Q: What does r2SCAN0 give for double perovskite Ba2MgWO6 (Fm-3m) (on the r2SCAN structure)?
A: The calculated smallest valence-to-conduction band separation at the same k-point is 5.42 eV.

Task: estimate the vdW-DF2 result for Y5Sn3 (P63/mcm).
Answer: mean atomic volume 30.2 Å³/atom
Experimentally, Y5Sn3 (P63/mcm) has a volume of 28.03 Å³/atom (diffraction).

Q: What does MS2 give for monoclinic ZrSe3 (P21/m)?
A: The calculated smallest valence-to-conduction band separation at the same k-point is 0.84 eV.

Task: estimate the PBE result for rock-salt YN (Fm-3m).
Answer: unit-cell parameter a 4.906 Å
In the lab, YN (Fm-3m) shows a = 4.894 Å (B1).

Q: What does PBEsol give for monoclinic CrCl3?
A: The spin moment of chromium is 2.61 Bohr magnetons.
In experiments on CrCl3 (vacancy-ordered CdCl2 type), the ordered moment is 3 μB (for Cr).

Q: What does r2SCAN+rVV10 give for A15 V3Si?
A: The mean atomic volume is 12.7 Å³/atom.
As measured, it has a volume of 13.03 Å³/atom (diffraction).

Q: What does PBE0 give for calcite-type ZnCO3?
A: The bulk modulus is 129 GPa.
Experimentally, it has a bulk modulus of 124 GPa (compression equation of state).

Q: What does HSE06 give for CsPbI2Br (Pnma)?
A: The calculated smallest valence-to-conduction band separation at the same k-point is 2.45 eV.

Q: What does rev-vdW-DF2 give for MgBr2 (P-3m1)?
A: The calculated bandgap energy is 4.13 eV.
When it is measured, the band gap is 8.2 eV.

Q: What does revPBE give for tetragonal Ta5Ge3 (I4/mcm)?
A: The ΔEf is -0.34 eV atom⁻¹.

Q: What does revPBE give for eta-Ni3Ti (P63/mmc)?
A: The C33 is 343 GPa, the C44 is 81.0 GPa and the C66 is 97.7 GPa.

Task: estimate the LAK result for beta-FeNaO2.
Answer: mean atomic volume 13.6 Å³/atom
Experimentally, FeNaO2 (Pna21) has a volume of 13.60 Å³/atom (diffraction).

Q: What does PBEsol give for MnP-type IrSi (Pnma)?
A: The ΔEf is -0.73 eV atom⁻¹.
Measurements on it find a formation enthalpy of -134 kJ/mol (298 K).

Task: estimate the vdW-DF-cx result for BaSO4 (Pnma).
Answer: mean atomic volume 14.3 Å³/atom
Experimentally, it has a volume of 14.45 Å³/atom (diffraction).

Q: What does r2SCAN0 give for CsVO3 (Pbcm)?
A: The unit-cell parameter a is 5.457 Å, the unit-cell edge length b is 12.277 Å and the lattice parameter c is 5.742 Å.
As measured, it has a = 5.393, b = 12.249, c = 5.786 Å (diffraction, on the paper's own axes).

Task: estimate the r2SCAN+rVV10 result for zircon-type CrYO4.
Answer: net magnetization 0.17 μB/atom